DFT results

Task: estimate the DFT (PBEsol) result for Ti2Ga (P63/mmc).
Answer: ΔHf -0.44 eV per atom
Experimentally, it has a formation enthalpy of -117 kJ/mol (give or take 0.015, by high-temperature direct synthesis calorimetry).

Task: estimate the DFT (PBEsol) result for ordered CGe3.5Si1.5 (P3m1, #156).
Answer: bulk modulus B0 89 GPa

Task: estimate the r2SCAN+SOC result for the strontium lead phosphide SrPbP (P4/nmm, #129) (under an applied pressure of 1.5 GPa).
Answer: N(E) within ~0.2 eV of EF 0.279 states/eV per atom

Q: What does hybrid DFT (HSE06) give for Pd7In (I4/mmm) (+3% uniaxial strain along [100]) (remark: without LO-TO splitting)?
A: The top zone-centre optical mode is 211 cm⁻¹.

Q: What does mTASK give for the zirconium lead oxide ZrPbO4 (Cmmm, #65)?
A: The effective mass of electrons is 0.30 m0.

Q: What does M06-SX give for two-layer pseudowollastonite (CaSiO3) (C2/c) (+2.4% uniaxial strain along [001])?
A: The calculated lowest direct bandgap is 6.777 eV.

Task: estimate the hybrid DFT (HSE06) result for intermetallic Mo2W5 (R-3m, #166) (using the Ti2W5 cell parameters).
Answer: N(E) within ~0.2 eV of EF 0.344 states/eV per atom

Q: What does optB88-vdW give for the silver copper antimonide AgCuSb (P4/nmm, #129)?
A: The V/N is 19.3 Å3/atom.

Task: estimate the hybrid DFT (HSE06) result for Cd2Mg2STe3 (Pmm2, #25).
Answer: calculated lowest direct bandgap 2.126 eV

Q: What does SCAN+rVV10 give for Ti2PtAgAl2 (P-6m2)?
A: The V/N is 15.4 Å3/atom.

Task: estimate the DFT (r2SCAN) result for ordered Cs0.5Na0.5Br (R-3m, #166) (under an applied pressure of 3 GPa) (remark: without LO-TO splitting).
Answer: top zone-centre optical mode 182 cm⁻¹

Q: What does hybrid DFT (HSE06) give for intermetallic Zr5Pt3 (P-4m2, #115)?
A: The calculated band-gap energy is 0.00 eV.
Measurements on Zr5Pt3 (P63/mcm) find a band gap of 0 eV (a metal, no gap).

Task: estimate the DFT (r2SCAN) result for AlBP2 (P-4m2, #115) ((001)-plane biaxial strain: +0.5%).
Answer: a-axis lattice constant 3.504 Å, length of lattice vector c 5.195 Å, density 2.596 g/cm3, average nearest-neighbour interatomic distance 2.125 Å, minimum distance from B to its nearest neighbors 2.063 Å and longest B–neighbour distance in the first coordination sphere 2.063 Å

Q: What does HSE06+D3 give for RuO4 (I-42m) (at 3 GPa) (remark: without LO-TO splitting)?
A: The top zone-centre optical mode is 1013 cm⁻¹.

Q: What does DFT (r2SCAN) give for the zirconium nickel silicide ZrNi6Si4 (P-6m2, #187)?
A: The V/N is 12.0 Å3/atom.

Q: What does DFT (PBEsol) give for the vanadium cobalt sulfide VCo3S4 (P-43m, #215)?
A: The ΔHf is -0.61 eV per atom.